First-principles data

Within PET-OMat-S (machine-learned potential), rhombohedral Cd$_{4}$HgS$_{5}$ (No. 160) is found to have a second-order elastic constant C$_{44}$ of 15.31 GPa.
hcp Pb was studied in PET-MAD-S 1.6 (machine-learned potential), where its second-order elastic constant C$_{44}$ equals 2.61 GPa, its VRH Poisson's ratio equals 0.436, its longitudinal wave velocity of the polycrystalline aggregate equals 2.111 km/s, its aggregate shear-wave velocity V$_{S}$ equals 0.710 km/s and its Θ$_{D}$ (elastic) equals 76.26 K. As measured, Pb (Fm-3m) has a Poisson's ratio of 0.44 (polycrystal, 295 K), a longitudinal speed of sound of 1960 m/s (bulk material), a transverse speed of sound of 690 m/s (298 K, rolled) and a Debye temperature of 105 K (compiled low-temperature limit).
rhombohedral TiNiSi$_{4}$ (No. 166) was studied in MACE-MPA-0 (machine-learned potential), where its second-order elastic constant C$_{44}$ equals 81.29 GPa.
Within MACE-MPA-0 (machine-learned potential), hexagonal NbCo$_{6}$Ge$_{6}$ (No. 191) is found to have a second-order elastic constant C$_{44}$ of 60.83 GPa, a VRH Poisson's ratio of 0.309, a longitudinal wave velocity of the polycrystalline aggregate of 5.704 km/s, an aggregate shear-wave velocity V$_{S}$ of 2.996 km/s and a Θ$_{D}$ (elastic) of 422.8 K.
rhombohedral TiWCN (No. 160) was studied in SevenNet-l3i5 (machine-learned potential), where its second-order elastic constant C$_{44}$ equals 89.45 GPa, its VRH Poisson's ratio equals 0.378, its longitudinal wave velocity of the polycrystalline aggregate equals 6.511 km/s, its aggregate shear-wave velocity V$_{S}$ equals 2.886 km/s and its Θ$_{D}$ (elastic) equals 447.5 K.
Within SevenNet-l3i5 (machine-learned potential), Ba3TaTi2O9 (P4/mmm) is found to have a second-order elastic constant C$_{44}$ of 89.85 GPa.
Within DFT (PBE), fluorite-type PtGa$_{2}$ is found to have a second-order elastic constant C$_{44}$ of 27.28 GPa, a VRH Poisson's ratio of 0.407, a longitudinal wave velocity of the polycrystalline aggregate of 3.679 km/s, an aggregate shear-wave velocity V$_{S}$ of 1.455 km/s and a Θ$_{D}$ (elastic) of 187.0 K.
ilmenite-type ZnSnO3 (R-3) was studied in PET-MAD-S 1.6 (machine-learned potential), where its second-order elastic constant C$_{44}$ equals 36.01 GPa.
trigonal HfZrNbN$_{3}$ (No. 156) was studied in PET-OMAD-S (machine-learned potential), where its second-order elastic constant C$_{44}$ equals 197.0 GPa, its VRH Poisson's ratio equals 0.271, its longitudinal wave velocity of the polycrystalline aggregate equals 6.690 km/s, its aggregate shear-wave velocity V$_{S}$ equals 3.752 km/s and its Θ$_{D}$ (elastic) equals 555.4 K.
Within DFT (PBE), rock-salt TiC (Fm-3m) is found to have a second-order elastic constant C$_{44}$ of 167.2 GPa, a VRH Poisson's ratio of 0.212, a longitudinal wave velocity of the polycrystalline aggregate of 9.993 km/s, an aggregate shear-wave velocity V$_{S}$ of 6.041 km/s and a Θ$_{D}$ (elastic) of 917.5 K. In experiments on it, the C44 is 175 GPa (NaCl structure), the Poisson's ratio is 0.19 (face centered cubic), the longitudinal speed of sound is 10.03 km/s (298 K), the transverse speed of sound is 6.1 km/s (ceramic, 96% dense, pulse-echo ultrasonic) and the Debye temperature is 845 K (calorimetric, per gram-atom basis, average or preferred value, low-temperature heat capacity).
Within PET-OMat-S (machine-learned potential), tetragonal PdNiSi$_{2}$ (No. 99) is found to have a second-order elastic constant C$_{44}$ of 85.94 GPa and a VRH Poisson's ratio of 0.351.
rhombohedral Na$_{2}$Ca$_{6}$BiSbO$_{12}$ (No. 148) was studied in SevenNet-l3i5 (machine-learned potential), where its second-order elastic constant C$_{44}$ equals 49.30 GPa, its VRH Poisson's ratio equals 0.278, its longitudinal wave velocity of the polycrystalline aggregate equals 5.552 km/s, its aggregate shear-wave velocity V$_{S}$ equals 3.079 km/s and its Θ$_{D}$ (elastic) equals 424.4 K.
Within MACE-MPA-0 (machine-learned potential), rhombohedral CuCNSe (No. 160) is found to have a second-order elastic constant C$_{44}$ of 4.30 GPa, a VRH Poisson's ratio of 0.402, a longitudinal wave velocity of the polycrystalline aggregate of 4.080 km/s, an aggregate shear-wave velocity V$_{S}$ of 1.654 km/s and a Θ$_{D}$ (elastic) of 206.0 K.
tetragonal CoCuAl$_{2}$ (No. 123) was studied in MACE-MPA-0 (machine-learned potential), where its second-order elastic constant C$_{44}$ equals 101.4 GPa, its VRH Poisson's ratio equals 0.303, its longitudinal wave velocity of the polycrystalline aggregate equals 6.489 km/s, its aggregate shear-wave velocity V$_{S}$ equals 3.448 km/s and its Θ$_{D}$ (elastic) equals 497.3 K.
tetragonal Pt$_{4}$CuAl$_{10}$ (No. 139) was studied in SevenNet-l3i5 (machine-learned potential), where its second-order elastic constant C$_{44}$ equals 21.42 GPa.
Within WC, cubic ZrZn$_{3}$ (No. 221) is found to have a second-order elastic constant C$_{44}$ of 78.74 GPa, a VRH Poisson's ratio of 0.298, a longitudinal wave velocity of the polycrystalline aggregate of 4.923 km/s, an aggregate shear-wave velocity V$_{S}$ of 2.639 km/s and a Θ$_{D}$ (elastic) of 348.2 K.
tetragonal BeTeO$_{4}$ (No. 82) was studied in MACE-MPA-0 (machine-learned potential), where its second-order elastic constant C$_{44}$ equals 28.44 GPa, its VRH Poisson's ratio equals 0.209, its longitudinal wave velocity of the polycrystalline aggregate equals 3.771 km/s, its aggregate shear-wave velocity V$_{S}$ equals 2.288 km/s and its Θ$_{D}$ (elastic) equals 306.6 K.
Within DFT (PBEsol), trigonal In$_{2}$AlSb$_{3}$ (No. 156) is found to have a second-order elastic constant C$_{44}$ of 20.41 GPa, a VRH Poisson's ratio of 0.284, a hardness (Vickers, empirical estimate) of 3.485 GPa, a longitudinal wave velocity of the polycrystalline aggregate of 3.818 km/s, an aggregate shear-wave velocity V$_{S}$ of 2.097 km/s and a Θ$_{D}$ (elastic) of 217.4 K.
tetragonal In$_{2}$AsSb (No. 115) was studied in PET-OMAD-S+D3(BJ) (machine-learned potential), where its second-order elastic constant C$_{44}$ equals 29.72 GPa, its VRH Poisson's ratio equals 0.314, its hardness (Vickers, empirical estimate) equals 3.362 GPa, its longitudinal wave velocity of the polycrystalline aggregate equals 3.747 km/s, its aggregate shear-wave velocity V$_{S}$ equals 1.952 km/s and its Θ$_{D}$ (elastic) equals 208.6 K.
Within SevenNet-l3i5 (machine-learned potential), trigonal Ta$_{2}$TiCo$_{9}$ (No. 164) is found to have a second-order elastic constant C$_{44}$ of 62.43 GPa, a VRH Poisson's ratio of 0.348, a longitudinal wave velocity of the polycrystalline aggregate of 5.306 km/s, an aggregate shear-wave velocity V$_{S}$ of 2.564 km/s and a Θ$_{D}$ (elastic) of 374.8 K.
HgZnSeTe (P3m1) was studied in PET-MAD-S 1.6 (machine-learned potential), where its second-order elastic constant C$_{44}$ equals 16.11 GPa, its VRH Poisson's ratio equals 0.320, its longitudinal wave velocity of the polycrystalline aggregate equals 3.280 km/s, its aggregate shear-wave velocity V$_{S}$ equals 1.686 km/s and its Θ$_{D}$ (elastic) equals 182.9 K.
hexagonal Ti$_{3}$Co$_{3}$GeSi$_{2}$ (No. 189) was studied in SevenNet-l3i5 (machine-learned potential), where its second-order elastic constant C$_{44}$ equals 82.69 GPa, its VRH Poisson's ratio equals 0.312, its longitudinal wave velocity of the polycrystalline aggregate equals 6.247 km/s, its aggregate shear-wave velocity V$_{S}$ equals 3.268 km/s and its Θ$_{D}$ (elastic) equals 460.6 K.
Within PET-OMat-S (machine-learned potential), rhombohedral Nb$_{4}$CrCN$_{4}$ (No. 160) is found to have a second-order elastic constant C$_{44}$ of 142.5 GPa, a VRH Poisson's ratio of 0.288, a longitudinal wave velocity of the polycrystalline aggregate of 7.224 km/s, an aggregate shear-wave velocity V$_{S}$ of 3.942 km/s and a Θ$_{D}$ (elastic) of 593.8 K.
Within PET-OMat-S (machine-learned potential), tetragonal Fe$_{3}$Co$_{2}$Pt (No. 123) is found to have a second-order elastic constant C$_{44}$ of 106.2 GPa, a VRH Poisson's ratio of 0.325, a longitudinal wave velocity of the polycrystalline aggregate of 5.170 km/s, an aggregate shear-wave velocity V$_{S}$ of 2.634 km/s and a Θ$_{D}$ (elastic) of 380.6 K.
Within MACE-MPA-0 (machine-learned potential), hexagonal MoPb$_{2}$ (No. 180) is found to have a second-order elastic constant C$_{44}$ of 36.13 GPa, a VRH Poisson's ratio of 0.310, a longitudinal wave velocity of the polycrystalline aggregate of 2.995 km/s, an aggregate shear-wave velocity V$_{S}$ of 1.570 km/s and a Θ$_{D}$ (elastic) of 185.1 K.
RuCoNiSi6 (P3m1) was studied in MACE-MPA-0 (machine-learned potential), where its second-order elastic constant C$_{44}$ equals 41.76 GPa.
Within SevenNet-0+D3(BJ) (machine-learned potential), rhombohedral InGaSe$_{2}$ (No. 160) is found to have a second-order elastic constant C$_{44}$ of 7.91 GPa.
defect chalcopyrite CdGa2Te4 (I-4) was studied in MACE-MPA-0 (machine-learned potential), where its second-order elastic constant C$_{44}$ equals 23.10 GPa, its VRH Poisson's ratio equals 0.261, its longitudinal wave velocity of the polycrystalline aggregate equals 2.955 km/s, its aggregate shear-wave velocity V$_{S}$ equals 1.681 km/s and its Θ$_{D}$ (elastic) equals 172.1 K.
Within PET-OMAD-S (machine-learned potential), In4P3Sb (R3m) is found to have a second-order elastic constant C$_{44}$ of 17.17 GPa, a VRH Poisson's ratio of 0.323, a hardness (Vickers, empirical estimate) of 3.390 GPa, a longitudinal wave velocity of the polycrystalline aggregate of 4.104 km/s, an aggregate shear-wave velocity V$_{S}$ of 2.099 km/s and a Θ$_{D}$ (elastic) of 232.1 K.
Within PET-OMAD-S (machine-learned potential), rhombohedral HfSiC$_{2}$ (No. 160) (remark: doubtful: the cell is unstable against strain in DFT) is found to have a second-order elastic constant C$_{44}$ of 21.16 GPa and a VRH Poisson's ratio of 0.353.
tetragonal MgHgSe$_{2}$ (No. 115) was studied in CHGNet 0.3.0 (machine-learned potential), where its second-order elastic constant C$_{44}$ equals 6.30 GPa, its VRH Poisson's ratio equals 0.432, its longitudinal wave velocity of the polycrystalline aggregate equals 2.996 km/s, its aggregate shear-wave velocity V$_{S}$ equals 1.037 km/s and its Θ$_{D}$ (elastic) equals 114.3 K.
Cs2AuBiI6 (P4/mmm) was studied in MACE-MPA-0 (machine-learned potential), where its second-order elastic constant C$_{44}$ equals 5.24 GPa, its VRH Poisson's ratio equals 0.297, its longitudinal wave velocity of the polycrystalline aggregate equals 2.199 km/s, its aggregate shear-wave velocity V$_{S}$ equals 1.183 km/s and its Θ$_{D}$ (elastic) equals 108.7 K.